Simulation summary

Experiment gives SbNbO4 (Pna21) a volume of 13.47 Å³/atom (diffraction). Within PET-OMAD-S+D3(BJ) (machine-learned potential), SbNbO$_4$ (P2$_1$/c) (initialized in the P21/c phase) is found to have a mean atomic volume of 13.1 A^3/atom. MnCrGa2 (Fm-3m) (+1.5% shear strain between [110] and [001]) was studied in LDA, where its near-Fermi-level density of states (DOS, window half-width ≈ 0.2 eV) equals 0.736 states/eV per atom, its average Fermi velocity equals 3.197 10⁵ m/s, its spin polarization around the Fermi energy equals -53.15 %, its highest spin magnetic moment among all atomic sites equals 1.999 Bohr magnetons, its strain energy equals 0.789 meV per atom and its shearing stress (τ) equals 1.388 GPa. CuAgCl2 (P-4m2) (at 4 GPa) was studied in PBE+D4, where its frequency of the lowest Γ-point optical mode (negative values denote imaginary frequencies) equals -97.18 1/cm. Ga3Al3Sb3Bi2As (Cm) (at 3 GPa) was studied in HSE06, where its calculated minimum direct energy gap equals 1.056 eV. GeSi$_3$C$_3$Sn (P3m1) (external pressure of 9 GPa) was studied in PBEsol, where its mean atomic volume equals 13.2 A^3/atom. A two-dimensional structure of MoS$_2$ was studied in AM05, where its calculated electronic band gap equals 1.82 eV. Within MACE-MPA-0 (machine-learned potential), ZnSiN$_2$ (P$\bar{6}$m2) (remark: without LO-TO splitting) is found to have an ω$_{max}$(Γ) of 622 1/cm. PbBVO5 (P31) was studied in PBE+U, where its formation energy from the elements equals -2.34 eV/atom. Measurements on PbSnO3 (Fd-3m) find a volume of 15.39 Å³/atom (diffraction). PbSnO$_3$ (R3m) was studied in PET-OMat-S (machine-learned potential), where its mean atomic volume equals 14.4 A^3/atom. Within PBEsol, ordered LiTa$_{0.5}$Nb$_{0.5}$O$_3$ (R3) (strained +3.6% in shear between [0001] and [1$\bar{1}$00]) (remark: doubtful) is found to have a hole eff. mass (directional harmonic avg.) of 1.764 m_e. Within PBE+rVV10L, δ′-NbN (remark: doubtful) is found to have an average Fermi velocity of 4.579 10⁵ m/s. Ruddlesden-Popper Sr$_2$SnO$_4$ (I4/mmm) ((001) in-plane biaxial strain of -2%) was studied in GLLB-SC, where its m$_e$* equals 0.41 m_e. SnWO5 (Pmn21) was studied in PBEsol, where its hole eff. mass (directional harmonic avg.) equals 2.509 m_e. Within BLYP, Cu2SSe (P3m1) (-0.75% biaxial strain in the (0001) plane) is found to have a calculated electronic band gap of 0.00 eV. GaVS$_2$Se$_2$ (Pm) (strained +2.4% in shear between [001] and [010]) was studied in LDA, where its net spin moment equals 0.00 μB per atom. Within PBEsol, HfZrO4 (R-3m) (at 4.5 GPa) is found to have a m$_e$* of 0.81 m_e.